Simulation summary

| compound | space group | system | experiment | functional | V/N [Å³/atom] |
|---|---|---|---|---|---|
| rhombohedral ZrSiC₂ | R3m, No. 160 | - | - | DFT-PBE | 13.5 |
| orthorhombic SiPt | Pmma, No. 51 | - | SiPt (Pnma): volume 14.95 Å³/atom (diffraction) | DFT-PBE | 14.7 |
| tetragonal zirconium monosulfide | P4/nmm, No. 129 | - | volume 19.88 Å³/atom (diffraction) | DFT-PBEsol | 17.3 |
| B2 HfRu | Pm-3m | - | volume 16.77 Å³/atom (diffraction) | DFT (LDA) | 16.1 |
| tetragonal ordered Ga₀.₅Al₀.₅N | P4/mmm, No. 123 | - | - | DFT-r2SCAN | 8.9 |
| zinc-blende gallium(III) arsenide | - | -1.5% biaxial strain in the (111) plane | unstrained GaAs (F-43m): volume 22.59 Å³/atom (diffraction) | DFT-PBE | 23.4 |
| antifluorite rubidium telluride | - | - | - | DFT-PBEsol | 49.9 |
| cubic strontium hydride | Fm-3m, No. 225 | - | SrH2 (Pnma): volume 14.93 Å³/atom (293 K, diffraction) | DFT-r2SCAN | 16.8 |